ordered Hf0.75Ti0.25SSe, Nb_Hf (site 2 of 3) in a sheet, 1 in 9 by HSE06 -> calculated gap between filled and empty levels 0.570 eV
ZrP2O6F2 (P-3m1, no. 164), 2D slab, 1 layer by rVV10 -> cleavage energy 0.28 J/m2
ordered In0.5Al0.5As0.5Sb0.5 (Pmmn, no. 59), (100) slab, 7.5 Å film by LDA (remark: doubtful) -> density of states within about 0.2 eV of the Fermi level 0.456 states/eV per atom
InLiI4O12 (P-1, no. 2), 2D slab, 1 layer by HSE06+D3 -> calculated smallest direct gap 4.891 eV [observed: bulk InLiI4O12 (P-1): band gap = 4.27 eV (optical diffuse reflectance)]
VHfO4 (C2/m, no. 12), (100) slab, 12.1 Å film by MACE-MPA-0 (machine-learned potential) -> surface energy 0.89 J/m2
TaLaBa2O6 (R-3, no. 148), Lu_Ta, 1 in 4 by optB88-vdW (remark: doubtful: the moment doesn't fit the electron count, so bands are partly filled on this k-mesh) -> net spin moment of the cell 1.029 μB, largest spin moment on one atom 0.157 μB
Pt2MnSc (P4/mmm, no. 123) by PBEsol -> density of states within about 0.4 eV of the Fermi level 0.483 states/eV per atom, spin polarisation near the Fermi level -74.73 %, largest spin moment on one atom 3.659 μB
Ni2ScSb (P63/mmc, no. 194), (11-20) slab, 10.5 Å film by HSE06 (remark: doubtful: it includes the strain energy of another functional's geometry) -> surface energy 1.50 J/m2
SnCuBa (P-6m2, no. 187), Co_Cu, 1 in 8 by PBEsol -> substitution energy 0.83 eV
ordered PbS0.5Se0.25Te0.25 (R-3m, no. 166) by r2SCAN -> formation energy -0.63 eV/atom
ordered TaW0.5Mo0.5P2 (P-6m2, no. 187), Zr_Ta, 1 in 8 by HSE06 -> density of states within about 0.4 eV of the Fermi level 0.338 states/eV per atom
MoCoNi2Si5 (Imm2) by PBEsol -> formation energy -0.39 eV/atom
Cu2NiFe (P4mm, no. 99), (110) slab, 7.1 Å film by EAM (force field) -> surface energy 1.62 J/m2
CdHgSe2 (I-42d), Bi substituting for Se, 1 in 16 by PBEsol -> substitution energy 1.80 eV
Al7Ag2Y2Sr (C2/m, no. 12), Y_Ag[0], 36-atom cell by r2SCAN -> mean outward shift of the defect site's first shell of neighbours 0.137 Å, largest shift of a host atom 0.155 Å
Ir4Ca3Si4 (I-42m, no. 121), Ag_Ir, 1 in 12 by MACE-MPA-0 (machine-learned potential) -> substitution energy 1.96 eV
CdZnAs2O7 (P1, no. 1) by r2SCAN -> density 5.215 g/cm³, mean distance to the nearest neighbour 1.773 Å, lattice constant a 4.796 Å, lattice constant b 5.544 Å, lattice constant c 5.545 Å, mean distance from Zn to its 5 nearest neighbours 2.094 Å
CaTaNO2 (I4/mcm), (100) surface, 8.1 Å film by MACE-MPA-0 (machine-learned potential) -> surface energy 1.03 J/m2
InTi2N (R3m, no. 160), B_i[0], 28-atom cell by HSE12 -> density of states within about 0.4 eV of the Fermi level 0.332 states/eV per atom
Sn4In3 (I4/mmm, no. 139) by PBEsol -> density of states within about 0.4 eV of the Fermi level 0.499 states/eV per atom
Al2Ti2GeO9 (C2/m), F substituting for O (site 1 of 7), 1 in 18 by r2SCAN -> net spin moment of the cell 1 μB, largest spin moment on one atom 0.277 μB
ordered Mo0.25W0.75Te2 (Imm2, no. 44) by LDA (remark: doubtful: it includes the strain energy of another functional's geometry) -> formation energy -0.07 eV/atom
SnVS4 (P2/c, no. 13) by HISS -> largest spin moment on one atom 1.101 μB
MgS (P63mc, no. 186), (10-10) slab, 10.4 Å film by HSE06@PBE -> calculated band gap 1.48 eV